Simulation summary

| crystal | space group | case | method | remark | work function [eV] | experiment |
|---|---|---|---|---|---|---|
| tetragonal MgLaPd₂Al intermetallic | P4/nmm, no. 129 | (1 0 0) slab, d_slab = 6.4 Å | HSE06 | - | 3.52 | - |
| orthorhombic MoPt₂SiGe₂ | Pmc2₁, no. 26 | (0 1 0) slab, d_slab = 9.3 Å | r²SCAN | - | 4.33 | - |
| orthorhombic hafnium nickel germanide (Hf₃NiGe₂) | Pnma, no. 62 | (1 0 0) slab, d_slab = 15.9 Å | r²SCAN | - | 4.25 | - |
| orthorhombic TaPd₂ intermetallic | Immm, no. 71 | (1 0 0) slab, d_slab = 5.7 Å | HSE06 | - | 4.22 | - |
| tetragonal barium palladium copper antimonide (BaPdCuSb₂) | P4/nmm, no. 129 | (1 0 0) slab, d_slab = 4.7 Å | LDA | - | 3.73 | - |
| RbCrSe2 | R-3m | (11-20) surface, 3.8 Å film | r²SCAN | - | 3.48 | - |
| Ti4Al | Imma | (100) surface, 4.4 Å film | PBEsol | - | 4.14 | - |
| 2H-TaS2 | P63/mmc | sheet, 2 layers | r²SCAN | - | 6.08 | TaS2 (P63/mmc): work function = 5.6 eV |
| TaWS₂Se₂ | - | Sb_Se center (next to 1 Ta and 2 W) in a sheet, substituted fraction x = 1/12 | LDA | doubtful | 5.87 | - |
| tetragonal Ti₅Mn₄Co intermetallic | P4/mmm, no. 123 | (1 1 0) slab, d_slab = 8.3 Å | PBEsol | - | 4.59 | - |
| monoclinic La₂Ni₂Ga intermetallic | C2/c, no. 15 | (0 1 0) slab, d_slab = 5.5 Å | r²SCAN | - | 2.63 | - |
| orthorhombic TiTaW₄ intermetallic | Cmmm, no. 65 | (1 0 0) slab, d_slab = 4.5 Å | r²SCAN | - | 4.64 | - |
| rhombohedral Sc₄Ir₃Ag intermetallic | R-3m, no. 166 | (11-20) slab, d_slab = 11.4 Å | r²SCAN | - | 3.92 | - |
| tetragonal TiRhPtZn intermetallic | I-4m2, no. 119 | (1 0 0) slab, d_slab = 6.0 Å | PBEsol | - | 4.60 | - |
| tetragonal strontium manganese antimonide (SrMnSb₂) | P4/nmm, no. 129 | (1 0 1) slab, d_slab = 4.1 Å | HSE06 | not the ground state; doubtful | 3.75 | - |
| hexagonal Au₃Cu intermetallic | P6₃/mmc, no. 194 | (10-10) slab, d_slab = 9.7 Å | HSE06 | doubtful | 5.08 | - |
| indium tin telluride (InSnTe) | - | Sb_Sn center in a sheet, substituted fraction x = 1/8 | LDA | - | 4.45 | - |
| tetragonal HfNbPd intermetallic | P4/nmm, no. 129 | (1 0 0) slab, d_slab = 5.1 Å | HSE06 | - | 3.68 | - |
| orthorhombic palladium indium arsenide (Pd₃In₂As) | Cmc2₁, no. 36 | (1 0 0) slab, d_slab = 11.6 Å | HISS | - | 4.34 | - |
| tetragonal Ca₂Ag intermetallic | I4/mcm, no. 140 | (1 0 1) slab, d_slab = 12.2 Å | r²SCAN | - | 2.83 | - |
| monoclinic HfAu₅ intermetallic | C2/m, no. 12 | (1 0 0) slab, d_slab = 13.2 Å | BEEF-vdW | - | 5.16 | - |
| CoNi5 | P-6m2 | (11-20) surface, 4.9 Å film | PBEsol | - | 4.55 | - |
| orthorhombic magnesium rhodium silicide (MgRh₂Si) | Cmcm, no. 63 | (0 0 1) slab, d_slab = 17.5 Å | HISS | - | 3.79 | - |
| YCu4P2 | P42/mnm | (001) surface, 3.7 Å film | HSE06 | - | 3.30 | - |
| tetragonal cerium silver arsenide (CeAgAs₂) | P4/nmm, no. 129 | (1 0 0) slab, d_slab = 4.0 Å | LDA | - | 4.31 | - |
| hexagonal lanthanum rhodium arsenide (La₂RhAs₂) | P6₃/mmc, no. 194 | (11-20) slab, d_slab = 6.4 Å | EV93 | - | 3.06 | - |
| RuPt5Pd4 | P4/mmm | (110) surface, 3.9 Å film | r²SCAN | - | 5.42 | - |
| tetragonal strontium copper platinum germanide (SrCuPtGe₂) | I-4m2, no. 119 | (1 0 0) slab, d_slab = 12.9 Å | mTASK | - | 3.11 | - |
| OsAl | Pm-3m | (110) surface, 8.5 Å film | optB88-vdW | - | 5.10 | - |
| Sc2RuAl3 | P63/mmc | (10-10) surface, 13.7 Å film | PBEsol | - | 3.57 | - |
| hexagonal yttrium gallium arsenide (Y₆GaAs₂) | P-62m, no. 189 | (10-10) slab, d_slab = 20.3 Å | optB88-vdW | - | 2.20 | - |
| hexagonal Ba₄PdCuZn₂ intermetallic | P-6m2, no. 187 | (11-20) slab, d_slab = 4.5 Å | HSE06 | - | 2.38 | - |